First-principles data

crystal & space group & case & method & volume [Å³ per atom] & measured \\
\hline
C54 TiSi2 & Fddd & - & GGA-PBE & 14.2 & volume 14.14 Å³/atom (diffraction) \\
RhAgO₂ & R-3m & - & GGA-PBEsol & 11.9 & - \\
Ti2AlN & P63/mmc & at 10 GPa & GGA-PBEsol & 12.2 & - \\
ThCr2Si2-type Ir₂LaSi₂ & - & - & GGA-PBEsol & 17.2 & volume 17.18 Å³/atom (diffraction) \\
AlN & - & - & LDA & 10.3 & volume 10.43 Å³/atom (diffraction) \\
KTaO3 & Pm-3m & - & PET-OMAD-S (machine-learned potential) & 12.7 & volume 12.69 Å³/atom (298 K, diffraction) \\
ordered PbTe₀.₇₅S₀.₂₅ & Pm-3m & - & LDA & 30.3 & - \\
InP & - & - & GGA-PBE & 26.4 & volume 25.27 Å³/atom (diffraction) \\
AlRu & P6₃/mmc & - & PET-OMAD-S (machine-learned potential) & 13.8 & AlRu (Pm-3m): volume 13.39 Å³/atom (diffraction) \\
ZrTaC₂ & I4₁/amd & - & PET-MAD-S 1.6 (machine-learned potential) & 12.0 & - \\
ZnRh & Pm-3m & - & LDA & 12.8 & - \\
Tl & P6₃/mmc & under an applied pressure of 2 GPa & r²SCAN & 28.6 & Tl (P63/mmc) at ambient pressure: volume 28.04 Å³/atom (5 K, diffraction) \\
2H-Si₀.₅Ge₀.₅ & - & +2.4% (0001) biaxial strain & Tersoff (force field) & 22.1 & - \\
gray antimony (Sb) & - & under an applied pressure of 2 GPa & PET-OMAD-S (machine-learned potential) & 28.4 & Sb (R-3m) at ambient pressure: volume 29.96 Å³/atom (4 K, diffraction) \\
Cu₂AgRu & P3m1 & - & PET-OMAD-S (machine-learned potential) & 13.3 & - \\
AuCu2In & P3m1 & - & r²SCAN & 16.1 & - \\